| Crystal | Symmetry | Case | Method | Remark | Result | experiment |
|---|---|---|---|---|---|---|
| Ba6HfO8 | Fm-3m, No. 225 | under 2 GPa | GGA-PBEsol | without LO-TO splitting | highest zone-center phonon 556 cm⁻¹ | - |
| Cs2SiH6 | Fm-3m, No. 225 | - | GGA-PBEsol | - | volume 16.2 Å³ per atom | - |
| Ba4Li3AgAs4 | Imm2, No. 44 | - | r2SCAN+rVV10 | doubtful | electron effective mass 0.39 electron masses | - |
| Ca2AsCl | P4/mmm, No. 123 | - | MS0 | - | formation energy -1.73 eV per atom | - |
| Cs4TlF5 | I4, No. 79 | - | r²SCAN | - | lowest optical phonon at the zone centre (negative if imaginary) 31.45 cm⁻¹; mean electronic relative permittivity 2.515; long-wavelength refractive index (mean over directions) 1.586; birefringence (extraordinary less ordinary index) 0.002 | - |
| 10H-ZnS | - | under biaxial strain of -0.8% in the (0001) plane | HSE | - | calculated band gap 3.43 eV | unstrained ZnS (phase not stated): band gap = 3.7 eV (298 K) |
| VGa | Cmcm | +1.5% biaxial strain in the (001) plane | r²SCAN | - | lattice constant a 2.733 Å; lattice constant b 10.19 Å; lattice constant c 4.053 Å; density 7.097 g/cm³; mean distance to the nearest neighbour 2.539 Å; shortest distance from V to its first shell of neighbours 2.554 Å | - |
| CaCu4In | F-43m, No. 216 | +1.5% [001] uniaxial strain | r²SCAN | - | volume 15.5 Å³ per atom | - |
| Rh4As4Te3S | Cm | - | r²SCAN | - | calculated band gap 0.00 eV | - |
| RbBeAs | P-6m2 | - | GGA-PBEsol | - | lowest optical phonon at the zone centre (negative if imaginary) 81.95 cm⁻¹ | - |
| LaRhBN | P4/nmm, No. 129 | - | MACE-MPA-0 (machine-learned potential) | - | bulk modulus 148 GPa | - |
| Zr5In | P-62m, No. 189 | - | mBEEF | - | formation energy -0.15 eV per atom | - |
| Cd3ZnSe2Te2 | R3m, No. 160 | - | Stillinger-Weber (force field) | - | bulk modulus 49 GPa | - |
| ZnGaAlS4 | I-4 | - | GGA-PBEsol | - | volume 20.4 Å³ per atom | - |
| Cs2Rb2Li2BiSb | Pm, No. 6 | - | GGA-PBEsol | doubtful | static dielectric constant 12.5 | - |
| CN2OS2 | P212121 | - | r2SCAN+D3(BJ) | doubtful | hole mass (harmonic mean over directions) 5.670 m_e | - |
| H2InBr5 | P1, No. 1 | using the H2GaBr5 cell parameters | rVV10 | without LO-TO splitting | highest zone-center phonon 2227 cm⁻¹ | - |
| K2PbCl6 | P-3m1, No. 164 | - | r2SCAN+rVV10 | - | calculated band gap 1.36 eV | - |
| wolframite-type InNbO4 | - | - | r²SCAN | - | static dielectric constant 19.7 | - |
| Au4BP | P4/mmm | - | GGA-PBEsol | - | resistivity times mean free path, ρλ (along c) 8.755 10⁻¹⁶ Ω m² | - |
| LiHfPtAl | F-43m, No. 216 | using the LiHfPtIn cell parameters | LAK | - | calculated smallest direct gap 1.904 eV | - |
| Hf2Ni | I4/mcm, No. 140 | - | vdW-DF-cx | - | volume 17.4 Å³ per atom | volume = 17.95 Å³/atom (diffraction) |
| AlVO4 | F-43m, No. 216 | - | BLYP | doubtful | hole mass (harmonic mean over directions) 1.850 m_e | - |
| KBeN | Cmce, No. 64 | - | GGA-PBEsol | - | elastic Debye temperature 586.0 K | - |
| BeCd4S5 | I-4, No. 82 | - | GGA-PBEsol | without LO-TO splitting | highest zone-center phonon 499 cm⁻¹ | - |
| Ag2CuGeS4 | I-4, No. 82 | - | GGA-PBEsol | - | formation energy -0.25 eV per atom | - |
| Sr2H2BrI | P4mm, No. 99 | - | RPA@r2SCAN | - | formation energy -1.56 eV per atom | - |
| Si7C5 | P31m, No. 157 | - | PET-OMAD-S (machine-learned potential) | - | longitudinal speed of sound in a polycrystal 11.14 km/s; transverse speed of sound in a polycrystal 6.989 km/s; elastic Debye temperature 1011 K | - |
| ScNiRh2B2 | Cccm, No. 66 | - | HSE | - | bulk modulus 234 GPa | - |
| IrO2 | P42/mnm | -1.5% uniaxial strain along [001] | r²SCAN | - | lattice constant a 4.511 Å; lattice constant c 3.114 Å; density 11.75 g/cm³; mean distance to the nearest neighbour 1.958 Å; shortest distance from Ir to its first shell of neighbours 1.958 Å; longest distance from Ir to its first shell of neighbours 1.985 Å | unstrained IrO2 (P42/mnm): a = 4.505, c = 3.159 Å (powder), density = 11.7 g/cm³ |
| HfTi3N4Br4 | Pm | - | rVV10 | - | electron effective mass 1.42 electron masses | - |
| ZrTa2Al4 | I4/mmm | - | MS-B86bl | - | volume 17.5 Å³ per atom | - |